Calculated properties

Crystal, Symmetry, Case, Method, Remark, Calculated energy gap [eV], observed
RbBrCl2, R-3m, (0001) in-plane biaxial strain of -1%, RS-DDH, -, 4.96, -
FeAl4, I4/m, -, HSE12s, -, 0.00, -
double perovskite Cs2NaYbCl6, -, (001) in-plane biaxial strain of -1.2%, SOGGA11-X, 4f levels left out, 8.47, "Cs2NaYbCl6 (Fm-3m): optical gap = 4.12 eV (nanostructure, UV-vis absorption)"
Au4Ni, I4/mmm, keeping the Pd4Ni lattice, HISS, -, 0.00, -
Mg2Hg5STe6, Cm, -, PBE0-1/3, -, 1.74, -
SbI3Cl8, P-1, -, LDA, -, 0.58, -
Hf2CrMn3, R-3m, -, PBEsol+DMFT, -, 0.00, -
NaAlSe2, I4/mcm, -, PBEsol, -, 2.22, -
Pt2In3, P-3m1, -1.5% [0001] uniaxial strain, optB86b-vdW, -, 0.00, -
beta1-K2ThF6, -, -, HSE06, -, 9.05, -
Pd2SeS3, P2_1, (001) in-plane biaxial strain of -0.8%, r²SCAN+rVV10, -, 0.16, -
PtCo2CuAl4, R-3m, -, HSE06, -, 0.00, -